Calculated properties

compound  space group  system  theory  remark  result  experiment
(010)-oriented monoclinic Cu2SiS3 surface  -  11.0 Å film  HSE  -  calculated direct band gap 2.107 eV  bulk Cu2SiS3 (Cc): band gap 2.56 eV (powder)
Si6C5Ge  Pm  P_C (site 5 of 5), 20% P  rMS-RPBEl  -  DOS near E_F (about ±0.4 eV) 0.131 states/eV per atom  -
Ti4IrAu  P4/mmm  (110) surface, 6.4 Å film  r²SCAN  -  average nearest-neighbor distance 2.666 angstrom; distance between the top and bottom atomic planes of the slab 4.416 angstrom; minimum atomic pair distance r_min 2.576 angstrom  -
(110)-oriented gamma-CuBe surface  -  20.7 Å film  LDA  doubtful: it includes the strain energy of another functional's geometry  E_surf 2.19 J m⁻²  -